Simulation summary

In in Im-3m, Bi substituting for In, 1 in 32 by vdW-DF-cx (remark: doubtful) → electronic density of states near the Fermi level (within about 0.4 eV) 0.552 states/eV per atom
ordered Sc$_{0.5}$Al$_{0.5}$N in No. 160, neutral interstitial Al ($\mathrm{Al_{i}}$), 28-atom supercell, referenced to the pure elements by LDA (remark: doubtful: it includes the strain energy of another functional's geometry) → E$_{form}$ 2.8 eV
spinel Tm$_{2}$CdS$_{4}$ by MACE-MPA-0 (machine-learned potential) → enthalpy of formation -1.7 eV atom⁻¹
AgAl in R-3m, (11-20) surface, 7.4 Å film by PBE → surface energy 0.8 J m⁻²
CrSBr in No. 59 by r²SCAN+rVV10 → calculated band-gap energy 0.8 eV; vs observed: optical gap = 1.37 eV (20 K, exciton resonance from polarised reflectance)
ordered HfS$_{0.5}$Se$_{1.5}$ in No. 156, Br substitutional on S (BrS), 1-in-4 replacement by PBE+D3(BJ) → lattice parameter along the a axis 3.686 Å, length of lattice vector c 12.16 Å, doped-site bond distance d$_{avg}$, averaged over the 3 nearest neighbours 2.787 Å, relative change in mean atomic volume 0.887 %
Al$_{3}$In$_{2}$GaSe$_{6}$, ultrathin sheet by PBEsol (remark: doubtful) → E$_{vac}$ − E$_{CBM}$ 3.8 eV
CdSnO$_{3}$ in No. 155 by r²SCAN+D3(BJ) (remark: doubtful: it includes the strain energy of another functional's geometry) → enthalpy of formation -1.7 eV atom⁻¹